## 3C-SiC (F-43m, no. 216)
r2SCAN+rVV10 results
remark: without LO-TO splitting
top zone-centre optical mode: 801 cm^-1
measured: highest zone-centre phonon = 797.5 cm⁻¹ (3C (zinc blende), 292 K, FTIR reflectance)

## TaPbS2 (P6_3/mmc, no. 194)
r2SCAN meta-GGA results
remark: without LO-TO splitting
top zone-centre optical mode: 391 cm^-1

## FePt2Co (Pmmm, no. 47)
PET-OMat-S (machine-learned potential) results
remark: without LO-TO splitting
top zone-centre optical mode: 250 cm^-1

## TiTaAl2 (Pmmm, no. 47), pressurized to 1.5 GPa
SevenNet-0 (machine-learned potential) results
remark: without LO-TO splitting
top zone-centre optical mode: 305 cm^-1

## CsCl-type TiCo
MACE-MPA-0 (machine-learned potential) results
remark: without LO-TO splitting
top zone-centre optical mode: 158 cm^-1

## Cu2InGaO4 (P2/m, no. 10), lattice fixed to that of Cu2InAlO4
GGA-PBEsol results
remark: without LO-TO splitting
top zone-centre optical mode: 721 cm^-1

## CsPbBr2I (Pmmm, no. 47)
PET-MAD-S 1.6 (machine-learned potential) results
remark: without LO-TO splitting
top zone-centre optical mode: 136 cm^-1

## wurtzite CdSe, [0001] axis strained uniaxially by -0.5%
GGA-PBE results
remark: without LO-TO splitting
top zone-centre optical mode: 175 cm^-1

## 2H-WSSe (P6_3mc, no. 186), shear strain of +1.8% between the [0001] and [11-20] directions
PBE+D3(BJ) results
remark: without LO-TO splitting
top zone-centre optical mode: 417 cm^-1
measured: WSSe (Janus 2H-type monolayer, P3m1): highest zone-centre phonon = 420 cm⁻¹ (monolayer, 298 K, Raman)

## Hg2NBr (R3m, no. 160)
PBE+D3(BJ) results
remark: without LO-TO splitting
top zone-centre optical mode: 460 cm^-1

## Sb2Se2Te, freestanding sheet, isotropic in-plane strain of -1.5%
GGA-PBE results
remark: without LO-TO splitting
top zone-centre optical mode: 198 cm^-1

## Bi2TiWO8 (C2)
PET-MAD-S 1.6 (machine-learned potential) results
remark: without LO-TO splitting
top zone-centre optical mode: 786 cm^-1

## HfZrS4, sheet, +0.8% uniaxial strain along a shortest lattice vector
MACE-MPA-0 (machine-learned potential) results
remark: without LO-TO splitting
top zone-centre optical mode: 312 cm^-1

## B2 CdY (Pm-3m, no. 221)
r2SCAN meta-GGA results
remark: without LO-TO splitting
top zone-centre optical mode: 129 cm^-1

## InAlB2N4 (R3m, no. 160)
PET-OMAD-S (machine-learned potential) results
remark: without LO-TO splitting
top zone-centre optical mode: 1193 cm^-1

## In2CO (P4/mmm, no. 123)
MACE-MPA-0 (machine-learned potential) results
remark: without LO-TO splitting
top zone-centre optical mode: 400 cm^-1

## CaMnSSe (R3m, no. 160)
PET-OMat-S (machine-learned potential) results
remark: not the ground state; without LO-TO splitting
top zone-centre optical mode: 237 cm^-1

## Li2HfN2 (P-3m1, no. 164)
GGA-PBE results
remark: without LO-TO splitting
top zone-centre optical mode: 635 cm^-1

## Sr2AlNbO6 (I4/m, no. 87)
MACE-MPA-0 (machine-learned potential) results
remark: without LO-TO splitting
top zone-centre optical mode: 792 cm^-1

## B2 AlIr (Pm-3m, no. 221)
GGA-PBEsol results
remark: without LO-TO splitting
top zone-centre optical mode: 294 cm^-1

## VSe2, freestanding sheet
r2SCAN meta-GGA results
remark: doubtful; without LO-TO splitting
top zone-centre optical mode: 316 cm^-1

## ordered Sn0.5Ge0.5O (P4/nmm, no. 129), +1.5% biaxial strain parallel to (001)
rVV10 results
remark: without LO-TO splitting
top zone-centre optical mode: 491 cm^-1

## Al8N5P3 (P3m1)
PET-OMat-S (machine-learned potential) results
remark: without LO-TO splitting
top zone-centre optical mode: 774 cm^-1

## RhCuAl4 (P4/mmm, no. 123)
PET-OMat-S (machine-learned potential) results
remark: without LO-TO splitting
top zone-centre optical mode: 378 cm^-1